PW91 gives ZrNbMn (space group Imma) (+1.6% uniaxial strain along [001]) a net magnetic moment of 0.00 μB per atom. PET-OMat-S (machine-learned potential) gives Cu$_{3}$NbS$_{2}$Te$_{2}$ (space group #35) a volume of 22.7 Å³ per atom. r2SCAN+rVV10 gives InB$_{7}$N$_{8}$ (space group #35) a mean electron effective mass of 0.73 electron masses. GGA-PBEsol gives FePt (space group Imm2) (+3.6% shear strain between [100] and [010]) a net magnetic moment of 1.58 μB per atom. Measurements on unstrained FePt (P4/mmm) find a saturation moment per atom of 1.7 μB (magnetization). revPBE predicts that rock-salt ZrC (space group Fm-3m) has a bulk modulus of 217 GPa. Experimentally, it has a bulk modulus of 226 GPa (initial value from lattice parameter compression, shock-based marker pressure scale, high-pressure X-ray diffraction). GGA-PBE gives wolframite-type scandium orthotantalate (space group #13) (remark: doubtful) a mean electron effective mass of 1.66 electron masses. r²SCAN gives corderoite (Hg3S2Cl2) (space group I213) (at 1 GPa) (remark: without LO-TO splitting) a highest zone-center phonon frequency of 313 cm⁻¹. GGA-PBEsol gives the Co-Au-Ag-Sn compound CoAu$_{2}$AgSn$_{4}$ (space group #10) (+0.5% strain applied along the [010] axis) a volume of 20.7 Å³ per atom. GGA-PBEsol gives rutile titania (space group #136) (ε$_{biax}$ = -1% in the (001) plane) a calculated band gap of 1.86 eV. When unstrained TiO2 (rutile, P42/mnm) is measured, the band gap is 3.0 eV (bulk). HSE predicts that Mn$_{2}$TeSe (space group #156) has a net magnetic moment of 2.50 μB per atom. GGA-PBEsol predicts that W2MoTaN4 (space group P3m1) (-2.4% uniaxial strain along [1-100]) has a mean transverse strain of 0.617 %. PET-OMAD-S (machine-learned potential) predicts that ZrNbRu2Si2 (space group Pm) (at 8 GPa) has a volume of 14.5 Å³ per atom. DFT-LDA gives NbWCN (space group #25) (under +2.25% shear between [001] and [010]) a density of states within about 0.2 eV of the Fermi level of 0.120 states/eV per atom. GFN1-xTB (tight binding) predicts that W$_{3}$MoS$_{2}$Se$_{6}$ (space group #156) (-2.4% strain applied along the [11$\bar{2}$0] axis) has a calculated smallest direct gap of 1.624 eV. GW (G0W0@PBE) gives Zn$_{2}$SeTe (space group #115) a calculated band gap of 1.61 eV. As measured, ZnSe0.5Te0.5 (alloy, F-43m) has a band gap of 2.12 eV. r²SCAN predicts that Zn$_{2}$SnGeO$_{6}$ (space group #12) has a mean electron effective mass of 0.25 electron masses. GGA-PBEsol gives CoZnSiO4 (space group Imma) (-2% biaxial strain in the (100) plane) a lattice constant a of 5.705 Å, a lattice constant b of 5.644 Å, a lattice constant c of 8.246 Å, a density of 5.413 g/cm³, a mean distance to the nearest neighbour of 1.840 Å and a shortest distance from Co to its first shell of neighbours of 1.920 Å. HSE06@PBE predicts that GaAlAsSb (space group #160) (under +4.5% shear between [1$\bar{1}$00] and [11$\bar{2}$0]) has a calculated smallest direct gap of 0.824 eV. GGA-PBE predicts that the magnesium zinc oxide Mg$_{3}$Zn$_{2}$O$_{5}$ (space group #139) (P = 5 GPa) has a change in volume of -2.936 %. r²SCAN predicts that a sheet of InGa$_{5}$Te$_{5}$Se (in-plane strain: +2.25%, biaxial) has a calculated smallest direct gap of 1.523 eV. DFT-LDA predicts that 1T-rhodium ditelluride has a density of states within about 0.2 eV of the Fermi level of 0.543 states/eV per atom and a mean Fermi velocity of 6.501 10⁵ m/s. DFT-LDA gives wurtzite indium(III) antimonide (ε$_{biax}$ = -2% in the (0001) plane) a calculated band gap of 0.00 eV. In experiments on unstrained InSb (zincblende, F-43m), the band gap is 0.17 eV (300 K). optB86b-vdW predicts that ScPb2SbS6 (space group Fm-3m) has a density of states within about 0.2 eV of the Fermi level of 0.336 states/eV per atom. PBE+U gives Mn3O2F4 (space group P42/mnm) a formation energy of -2.55 eV per atom.